Simulation summary

DFT (PBEsol) predicts that Rb2Ga2SiGe (space group No. 187) (+1% (0001) biaxial strain) has a wavenumber of the lowest-lying optical phonon at the Brillouin zone centre (negative if imaginary) of 42.73 cm⁻¹.
In experiments on AgTlTe (Pnma), the formation enthalpy is -62.8 kJ/mol (298 K, EMF). MACE-MPA-0 (machine-learned potential) gives AgTlTe (space group No. 63) (remark: doubtful: it relaxed to a cell whose proportions differ from the given one's by over 8%) a formation energy from the elements of -0.2 eV/atom.
HSE06 hybrid DFT gives Mo2Ag2Cu (space group No. 107) (at 8 GPa) a theoretical electronic band gap of 0.0 eV.
LAK predicts that Y2ZnIn (space group No. 123) has an electronic DOS in a window of about ±0.2 eV centered on the Fermi energy of 0.610 states/eV per atom and a mean carrier speed at the Fermi energy of 4.012 10⁵ m/s.
DFT-LDA gives Sc3Ni2Zn (space group No. 123) an electronic DOS in a window of about ±0.2 eV centered on the Fermi energy of 0.663 states/eV per atom.
PET-MAD-S 1.6 (machine-learned potential) gives KLiBe2Sb2 (space group P-3m1) a cell volume per atom of 22 Å³ per atom.
PET-OMAD-S (machine-learned potential) gives Sc3In2GaN6 (space group No. 10) a formation energy from the elements of -1.0 eV/atom.
HSE12 gives HgBr3 (space group No. 5) (remark: doubtful: it relaxed to a cell whose proportions differ from the given one's by over 8%) a wavenumber of the lowest-lying optical phonon at the Brillouin zone centre (negative if imaginary) of 12.45 cm⁻¹.
optPBE-vdW gives Zr6WPt (space group No. 139) a cell volume per atom of 21 Å³ per atom.
HSEsol gives BeZn2Te3 (space group No. 156) (at 1 GPa) a cell volume per atom of 25 Å³ per atom.
DFT-LDA predicts that PtCuS2 (space group No. 53) has an electronic DOS in a window of about ±0.2 eV centered on the Fermi energy of 0.311 states/eV per atom.
DFT (PBEsol) predicts that hexagonal Na3P (space group P63/mmc) (remark: without LO-TO splitting) has an ω_max(Γ) of 235 cm⁻¹.
Experiment gives unstrained Si (diamond cubic, Fd-3m) a band gap of 1.12 eV (300 K, absorptance spectroscopy with Tauc analysis). HSE06 hybrid DFT gives bct elemental silicon (space group No. 139) (-0.75% axial strain in the [001] direction) a theoretical electronic band gap of 0.8 eV.
optB88-vdW gives CoNiGe2 (space group No. 26) an electronic DOS in a window of about ±0.2 eV centered on the Fermi energy of 0.365 states/eV per atom.
r2SCAN meta-GGA gives HfTi4Mn (space group No. 12) (-3.6% (001) biaxial strain) a maximum first-shell Hf–neighbour separation r_max of 3.163 angstrom and a lattice strain Δd/d_0 of the (001) planes of 2.804 %.
r2SCAN meta-GGA predicts that SnSiO4 (space group No. 47) has a formation energy from the elements of -2.1 eV/atom.